Simulation summary

Q: What does BEEF-vdW give for Al₄CoRu₅TiW (space group Pmm2, no. 25) (remark: doubtful: it includes the strain energy of another functional's geometry)?
A: The formation energy is -0.60 eV/atom.

Task: estimate the LDA result for a neutral Se-site vacancy (site 5 of 6) in Cd₅ZnSe₆ (cadmium zinc selenide) (space group P1, no. 1) (calculated in a cell of 24 atoms).
Answer: theoretical largest spacing between adjacent energy levels near the Fermi level 1.042 eV and theoretical energy gap between occupied and unoccupied states 1.042 eV

Q: What does PBEsol give for a (10-11) slab of Fe-Ni compound FeNi₆ (space group R-3, no. 148) (8.2 Å thick)?
A: The average DOS within approximately ±0.2 eV of the Fermi level is 1.261 states/eV per atom, the spin polarization near the Fermi level is -74.28 % and the highest spin moment of any atom is 2.800 Bohr magnetons.

Q: What does LDA (VWN) give for NiSTe (space group P3m1, no. 156)?
A: The average DOS within approximately ±0.2 eV of the Fermi level is 0.460 states/eV per atom and the average Fermi velocity is 5.036 10⁵ m/s.

Q: What does HSE06 give for a neutral O-site vacancy (site 1 of 5) in NbTi₅O₁₂ (niobium titanium oxide) (space group C2/m, no. 12) (calculated in a cell of 36 atoms)?
A: The average DOS within approximately ±0.4 eV of the Fermi level is 0.166 states/eV per atom.

Task: estimate the PET-MAD-S 1.6 (machine-learned potential) result for a (100) slab of BeZnSe₂ (beryllium zinc selenide) (space group Pmn2₁, no. 31) (9.5 Å thick).
Answer: specific surface energy 0.45 J/m2

Task: estimate the r2SCAN result for Ni-site Al in PdNi₂Se₂ (palladium nickel selenide) (space group C2/m, no. 12) (sublattice concentration 1/16).
Answer: average DOS within approximately ±0.4 eV of the Fermi level 0.668 states/eV per atom

Q: What does DSH give for B-site Al in BCa₃O₃P (space group P6₃/mmc, no. 194) (sublattice concentration 1/6)?
A: The theoretical largest spacing between adjacent energy levels near the Fermi level is 3.478 eV and the theoretical energy gap between occupied and unoccupied states is 3.478 eV.

Task: estimate the PBEsol result for a (010) slab of orthorhombic BiO₄V (5.9 Å thick).
Answer: ionization energy 7.40 eV

Task: estimate the rev-vdW-DF2 result for an atomically thin sheet of AuBrGaI₃ (space group P1, no. 1) (layer count 2).
Answer: ⟨d_NN⟩ 2.523 Å, thickness t measured between outermost atomic centres 9.307 Å and mean interlayer spacing ⟨d⟩ 5.416 Å

Task: estimate the EAM (force field) result for a (100) slab of Ag-Al compound Ag₄Al₅ (space group P-1, no. 2) (8.1 Å thick).
Answer: specific surface energy 1.15 J/m2

Task: estimate the r²SCAN+D3(BJ) result for Hf3ZrN (space group Pm-3m).
Answer: average DOS within approximately ±0.4 eV of the Fermi level 0.794 states/eV per atom

Q: What does r²SCAN+rVV10 give for Cs₂NaMnH₆ (cesium sodium manganese hydride) (space group P-3m1, no. 164)?
A: The formation energy is -0.25 eV/atom.

Task: estimate the BEEF-vdW result for Ga₆S₂SeY₆ (space group C2/m, no. 12) (remark: doubtful: it includes the strain energy of another functional's geometry).
Answer: formation energy -1.18 eV/atom

Q: What does OFR2 give for a neutral Ir-on-Ca antisite (8-fold site) in Ca2Ir2GaSi (space group P4mm) (24-atom cell, from the pure elements) (remark: doubtful: it includes the strain energy of another functional's geometry)?
A: The defect formation energy is 2.84 eV.

Q: What does B1WC give for Cu-site Au in rhombohedral CuO₂Sc (Au doping level: 6.25%)?
A: The theoretical largest spacing between adjacent energy levels near the Fermi level is 3.586 eV and the theoretical energy gap between occupied and unoccupied states is 3.586 eV.
Experimentally, undoped CuO2Sc (3-layer polytype, R-3m) has an optical gap of 3.88 eV (powder, UV-vis absorption spectra).